First-principles data

crystal; space group; system; theory; remark; result; expt.
MgLa6Al; P4/mmm; Pb incorporated on the Mg sublattice, on 1 of 4 sublattice sites; DFT (PBE); -; DOS within ~0.4 eV of E_F 1.202 states/eV per atom; -
In2ClBr; Amm2; atomically thin sheet, 1L; rev-vdW-DF2; -; calculated lowest direct band-gap energy E_dir 2.446 eV; -
GaAlSb2; R3m; Zn incorporated on the Ga sublattice, on 1 of 7 sublattice sites; DFT (PBE); -; ΔE_sub 0.51 eV; -
NbSi7C8; P3m1; -; DFT (PBEsol); -; DOS within ~0.4 eV of E_F 0.125 states/eV per atom; -
NbRu3Al2; P-3m1; -; PET-MAD-S 1.6 (machine-learned potential); -; bulk modulus B_0 211 GPa; -
Rb2Ca2AsSb; P4mm; neutral As-on-Sb antisite, under +1.5% of biaxial strain in the (001) plane, 24-atom cell, from the pure elements; SevenNet-0 (machine-learned potential); -; formation enthalpy -0.09 eV; -
VBrCl; Cm; -; PBE+D3(BJ); -; "a 6.046 angstrom; cell length b 3.676 angstrom; c-axis lattice parameter 6.009 angstrom"; -
AlBSb2; P3m1; Sn incorporated on the Sb sublattice (next to 1 Al and 3 B), on 1 of 18 sublattice sites; DFT (PBE); -; DOS within ~0.4 eV of E_F 0.103 states/eV per atom; -
Ti2C; I41/amd; N incorporated on the C sublattice, on 1 of 8 sublattice sites; DFT (PBE); doubtful: it includes the strain energy of another functional's geometry; ΔE_sub -1.83 eV; -
SrS; -; slab model of the (001) surface, ~9 Å thick; HSE06 hybrid DFT; -; calculated lowest direct band-gap energy E_dir 3.428 eV; -
(11-20) Ga2AlAs3 surface; P3m1; 6.1 Å slab; DFT (PBE); -; surface formation energy 0.65 J/m²; -
Sc2SnO5; -; slab model of the (001) surface, around 10 Å in thickness, indices relative to the ordered structure's axes, outermost O exchanged for S; DFT (PBEsol); -; calculated band gap E_g 0.68 eV; -
PbBr2; Pnma; atomically thin sheet, 3 layers thick; r2SCAN+rVV10; -; average electron effective mass 0.32 mₑ; -
(010) PbZnO2 surface; P21/m; 9.2 Å slab; r2SCAN meta-GGA; doubtful: the cells may differ in a second way, such as a distortion that only some of them made, so their differences needn't come from the stated change; electron affinity 2.62 eV; -
2H-MoS2; -; neutral S vacancy, 24-atom host supercell; HSE06 hybrid DFT; -; "calculated max. energy gap near E_F 0.677 eV; calculated ε(lowest unoccupied) − ε(highest occupied) 0.677 eV"; -
valentinite (Sb2O3); -; (001) face, 5.4 Å slab; PBEsol+D3(BJ); doubtful: it includes the strain energy of another functional's geometry; surface formation energy 1.13 J/m²; -
fluorite SrF2; -; -; DFT-LDA; -; calculated lowest direct band-gap energy E_dir 7.013 eV; -
HfTiSi2; Pmc21; -; SevenNet-l3i5 (machine-learned potential); -; cell volume per atom 16.2 Å³/atom; -
NiAl3; Pnma; Ga substituting for Al (9-fold site), 8.33% Ga; DFT (PBE); -; DOS within ~0.4 eV of E_F 0.285 states/eV per atom; -
Nb4AsP3; C2; Hf substituting for Nb (site 2 of 3), 6.25% Hf; DFT (PBEsol); -; DOS within ~0.4 eV of E_F 0.315 states/eV per atom; -
Na4Fe2ZnCdAs4; I-42m; -; MACE-MPA-0 (machine-learned potential); not the ground state; bulk modulus B_0 32 GPa; -
(010) TaNb2C3 surface; Immm; 6.7 Å slab; rev-vdW-DF2; -; WF 3.94 eV; -
YAlO3; R-3c; -; DFT (PBE); -; E_f -3.26 eV per atom; YAlO3 (perovskite, Pnma): formation enthalpy = -1813.4 kJ/mol (298 K)
(100) RuNiGe2 surface; P21; 4.8 Å slab; DFT (PBE); -; "average nearest-neighbor distance ⟨d_NN⟩ 2.429 angstrom; height difference between the highest and lowest nuclei in the film 3.244 angstrom; shortest interatomic contact 2.411 angstrom"; -
(110) BC2N surface; P2221; 7.7 Å slab; DFT (PBE); -; E_vac − E_VBM 5.26 eV; -
CuBiOTe; P4/nmm; Pb incorporated on the Cu sublattice, on 1 of 8 sublattice sites; DFT (PBE); -; "mean dopant–neighbour distance over the 8 closest atoms 3.222 angstrom; volume change per atom 7.752 %"; -
TaNbCo6; Fm-3m; Mo incorporated on the Ta sublattice, on 1 of 4 sublattice sites; WC; doubtful: it includes the strain energy of another functional's geometry; ΔE_sub 0.76 eV; -
vacancy-ordered double perovskite Cs2TeCl6; Fm-3m; (111) surface, 18.1 Å film; r2SCAN+SOC; -; surface formation energy 0.08 J/m²; -
Ag6InSn; P4/mmm; neutral Ag vacancy (site 1 of 2), 32-atom host supercell, chemical potentials taken from the elemental phases; SevenNet-l3i5 (machine-learned potential); -; formation enthalpy 0.35 eV; -
(100) LaIr2As2 surface; P4/nmm; 4.3 Å slab; PW91; doubtful; DOS within ~0.2 eV of E_F 0.745 states/eV per atom; -
MgZnO2; Cmmm; -; PBE+D3; -; calculated lowest direct band-gap energy E_dir 2.052 eV; MgZnO2 (alloy, P63mc): band gap = 4.5 eV (film)
B2 NiMn; Pm-3m; Ag incorporated on the Ni sublattice, on 1 of 16 sublattice sites; DFT (PBEsol); -; "DOS within ~0.4 eV of E_F 0.783 states/eV per atom; spin polarization P close to the Fermi level -43.68 %; cell spin magnetic moment 68.17 μB; largest single-site spin moment (m_max) 3.340 μB"; -